Within PBEsol, TiCoPtCu in Pmmm, #47 (fixed TiCoPtAl cell) is found to have a computed band gap of 0.00 eV.

Within LDA, InBAl2As4 in Pm (remark: without LO-TO splitting) is found to have a highest zone-center phonon of 576 cm-1.

Within LDA, Ti2CuAl in P4/mmm, #123 ((001) plane strained biaxially by +1%, remaining dimensions unchanged) is found to have a density of states within about 0.2 eV of the Fermi level of 1.021 states/eV per atom.

calcite-type SrCO3 (under uniaxial strain of -3% in the [1-100] direction) was studied in PBEsol, where its energy relative to the unstrained cell equals 2.351 meV/atom and its uniaxial stress, positive in tension equals -1.655 GPa.

Ba2SrTi3O9 in Pm, #6 ((001) plane strained biaxially by +2.4%, remaining dimensions unchanged) was studied in r2SCAN+rVV10, where its electron effective mass equals 0.85 m_e.

Within MACE-MPA-0 (machine-learned potential), Pd2Ni2GeSi3 in Pm, #6 ((001) plane strained biaxially by -1.5%, remaining dimensions unchanged) is found to have an energy relative to the unstrained cell of 6.724 meV/atom and a mean in-plane stress, positive in tension of -5.508 GPa.

NaLiBi2O6 in R3 was studied in MACE-MPA-0 (machine-learned potential), where its lowest optical phonon at the zone centre (negative if imaginary) equals 118.8 cm⁻¹.

Within PBEsol, LuTaO4 in P-4m2, #115 is found to have a computed band gap of 1.98 eV.

ZrSiC2 in P63mc was studied in LDA, where its formation energy equals 0.02 eV/atom.

NbWS3Se in C2/m, #12 (biaxially strained by -0.75% in the (100) plane) was studied in GFN1-xTB (tight binding) (remark: doubtful: the cells may differ in a second way, such as a distortion that only some of them made, so their differences needn't come from the stated change), where its volume equals 16.8 Å³/atom.

rutile MgF2 ((001) plane strained biaxially by +3%, remaining dimensions unchanged) was studied in PET-MAD-S 1.6 (machine-learned potential), where its energy relative to the unstrained cell equals 13.26 meV/atom and its mean in-plane stress, positive in tension equals 5.979 GPa.

Within GFN1-xTB (tight binding), a sheet of NbSe2 (fixed MoSe2 cell) (remark: without LO-TO splitting) is found to have a highest zone-center phonon of 249 cm-1.

Within AM05, HfNbTi2O8 in Pmmm, #47 (at 16 GPa) is found to have a density of states within about 0.4 eV of the Fermi level of 0.375 states/eV per atom.

Li4NCl in R-3m, #166 (biaxially strained by -3% in the (0001) plane) was studied in WC, where its electron effective mass equals 0.41 m_e.

A sheet of GeSb2Te4 was studied in RPBE, where its electron affinity equals 3.81 eV.

La2YLuO6 in P3m1, #156 (under uniaxial strain of +1.5% in the [11-20] direction) was studied in PBE (remark: doubtful), where its hole mass (harmonic mean over directions) equals 3.342 m_e.

Within PBE, TiTaNi2Al4 in Pmm2 is found to have a density of states at the Fermi level of 0.640 states/eV per atom.

TiSn3O8 in P2, #3 was studied in PBE (remark: doubtful), where its hole mass (harmonic mean over directions) equals 3.891 m_e.

Within HSE06, GaAlPSb in Pmm2 (remark: doubtful: the step to a band edge, which was taken from another method's bands, may not hold here) is found to have a computed band gap of 1.00 eV.

Within LDA, rock-salt KF (biaxially strained by +0.8% in the (001) plane) (remark: without LO-TO splitting) is found to have a highest zone-center phonon of 220 cm-1. In the lab, unstrained KF (Fm-3m) shows a highest zone-centre phonon of 185.8 cm⁻¹.

Within PBE+D3(BJ), SbSI in Pnma, #62 (input space group Pnma, No. 62) is found to have a lattice constant a of 8.434 Å, a lattice constant b of 4.056 Å, a lattice constant c of 10.10 Å, a density of 5.394 g/cm³, a mean distance to the nearest neighbour of 2.711 Å and a shortest distance from Sb to another atom of 2.507 Å. In the lab, SbSI (Pnma) shows a = 8.52, b = 4.1, c = 10.13 Å (diffraction, on the paper's own axes) and a density of 5.33 g/cm³ (308 K, X-ray).

Sr3Hf2ZrO9 in P4/mmm, #123 (biaxially strained by -1.5% in the (001) plane) was studied in r2SCAN, where its lattice constant a equals 4.058 Å, its lattice constant c equals 12.45 Å, its density equals 6.924 g/cm³, its mean distance to the nearest neighbour equals 2.204 Å, its shortest distance from Hf to its first shell of neighbours equals 2.029 Å and its longest distance from Hf to its first shell of neighbours equals 2.064 Å.

In3La in P4/mmm (on the lattice of Li3La) was studied in r2SCAN, where its bulk modulus equals 47 GPa.

ThCr2Si2-type BaPd2As2 was studied in rSCAN, where its volume equals 21.4 Å³/atom.